Calculated properties

Within HSE06@PBE, the ZnMg2O3 (001) surface (#71) (4.5 Å film) is found to have a calculated minimum vertical band gap of 2.015 eV.
Within optB88-vdW, F on the S site (F_S) in ordered W0.5Mo0.5OS (#187) (1 in 8) (remark: doubtful: the average over energy may be far from the value at the Fermi level itself, and can even change the other way) is found to have a N(E) within ~0.4 eV of EF of 0.152 states/eV per atom.
the AlB2P2As (11-20) surface (#156) (8.7 Å film) was studied in r2SCAN+D3(BJ) (remark: doubtful: it includes the strain energy of another functional's geometry), where its surface energy per unit area equals 1.16 J m⁻².
Within PBEsol, the GaLu2Mg (110) surface (#225) (7.5 Å film) is found to have a surface energy per unit area of 1.11 J m⁻².
Within PBEsol, m-zirconia is found to have a calculated band gap of 3.57 eV. As measured, it has a band gap of 5.83 eV (monoclinic, direct).
Within PBE+D3, the ordered Ga0.5Al0.5N (11-20) surface (#156) (7.9 Å film) is found to have a VBM depth below vacuum of 5.68 eV.
the ordered Mg0.5Zn0.5O (11-20) surface (#156) (4.9 Å film) was studied in PBEsol, where its CBM depth below vacuum equals 3.15 eV.
Within PBEsol, a neutral Si vacancy (next to 2 Mo, 5 Si and 3 W) in WMoSi4 (C2/m) (36-atom cell) is found to have a mean outward displacement of first-shell atoms from the defect site of -0.025 Å and a maximum host-atom displacement Δr_max of 0.134 Å.
ordered Mg0.5Cd0.5GeP2 (#82) was studied in PBEsol, where its ρ equals 3.825 g/cc, its mean nearest-neighbor separation equals 2.383 Å, its a equals 5.736 Å, its lattice parameter c equals 10.71 Å, its mean bond length at the Mg site for 4-fold coordination equals 2.523 Å and its mean bond length at the Cd site for 4-fold coordination equals 2.550 Å.
cubic Cs3AlF6 (Fm-3m) was studied in SevenNet-l3i5 (machine-learned potential), where its volume equals 20.9 Å^3/atom. When Cs3AlF6 (Fm-3m) is measured, the volume is 20.26 Å³/atom (diffraction).
Within PBE0, NaNbO3 (R3c) is found to have a calculated largest energy gap near the Fermi level of 5.091 eV and a calculated highest occupied to lowest unoccupied eigenvalue gap of 5.091 eV. Experiment gives NaNbO3 (Pbcm) a band gap of 3.4 eV (approximate typical value).
CuAgCo2 (#99) was studied in MACE-MPA-0 (machine-learned potential), where its elastic stiffness c44 equals 69.95 GPa, its Poisson's ratio (Voigt–Reuss–Hill average) equals 0.334, its longitudinal acoustic velocity (polycrystalline average) equals 4.486 km s⁻¹, its polycrystalline transverse sound velocity equals 2.241 km s⁻¹ and its elastic-constant Debye temperature TD equals 317.2 K.